Computed values

compound & symmetry & system & measured & theory & calculated band gap [eV] \\
\hline
Co$_{2}$PdSe$_{4}$ & P1 & P1 ordering & - & LDA & 0.0 \\
orthorhombic Ba$_{2}$In$_{2}$O$_{5}$ & - & - & optical gap = 2.94 eV (at an unstated temperature, by diffuse reflectance spectroscopy, on a polycrystal) & mTASK & 2.3 \\